Computed values

VO(AsO4) [P4/n] / r2SCAN+D4 / bulk modulus: 49 GPa
LiAl2O2N [Pnnm] / r2SCAN+rVV10 / bulk modulus: 134 GPa
KBa<sub>3</sub>Al<sub>5</sub>SiO<sub>12</sub>Te [P2], (101) facet / DFT (r2SCAN) (remark: perhaps lowered by a distortion) / surface energy: 1.01 J/m²
monoclinic MoO2 [P21/c] / DFT (r2SCAN) / shear modulus: 113 GPa / Young's modulus: 293 GPa
Rb8Hg2Al5VTe16 [P-42m] / r2SCAN+rVV10 / energy of formation: -0.83 eV per atom
Sc<sub>2</sub>NSe [R-3m] / DFT (r2SCAN) / density: 4.93 g/cm³ / energy above competing phases: 103 meV/atom / cohesive energy: 5.75 eV/atom / states at Fermi level: 0.42 per eV per atom
strontium orthostannate [P4<sub>2</sub>/ncm] / hybrid DFT (HSE06) / calculated least direct gap: 4.56 eV / calculated band gap with spin-orbit coupling: 4.57 eV [expt.: Sr2SnO4 (Cmce): optical gap = 4.6 eV (roughly, at an unstated temperature, by optical absorption)]
Nb<sub>3</sub>F<sub>7</sub> [Cmce] / r2SCAN+rVV10 / net moment: 0.00 μB per atom
W<sub>2</sub>FeNiB<sub>2</sub> [Pmn2<sub>1</sub>], (120) facet / DFT (r2SCAN) / surface energy: 3.03 J/m²
copper(I) perrhenate [Fd-3m] / r2SCAN+U / density: 6.36 g/cm³ / energy above competing phases: 39 meV/atom [expt.: CuReO4 (phase not stated): density = 5.7 g/cm³]
NaMg<sub>2</sub>Mo<sub>2</sub>O<sub>8</sub>(OH)·H<sub>2</sub>O [Cm] / hybrid DFT (HSE06) / net moment: 0.00 μB per atom
RuIr<sub>4</sub>Pd<sub>2</sub>Hg<sub>2</sub>CdGa<sub>6</sub> [Pmm2] / DFT (r2SCAN) / density: 13.48 g/cm³ / energy above competing phases: 33 meV/atom / cohesive energy: 4.28 eV/atom / states at Fermi level: 0.24 per eV per atom
NaMg<sub>4</sub>Ta<sub>9</sub>Zn<sub>2</sub>B<sub>24</sub> [P6/mmm] / DFT (r2SCAN) / bulk modulus: 86 GPa
Cu<sub>4</sub>S<sub>3</sub> [P2<sub>1</sub>2<sub>1</sub>2] / DFT (r2SCAN) (remark: the magnetic order is undecided) / largest atomic moment: 0.11 μB / magnetisation: 0.02 T / size of the spin polarisation at Fermi level: 4 % / lead of parallel spins over the best other order: 1 meV per magnetic atom
palladium disulfide [Fd-3m] / r2SCAN+rVV10 / volume: 19.9 Å³ per atom [expt.: PdS2 (Pbca): volume = 18.99 Å³/atom (diffraction)]
Be<sub>2</sub>AlSi<sub>2</sub>N<sub>5</sub> [P2<sub>1</sub>] / DFT (r2SCAN) / net moment: 0.00 μB per atom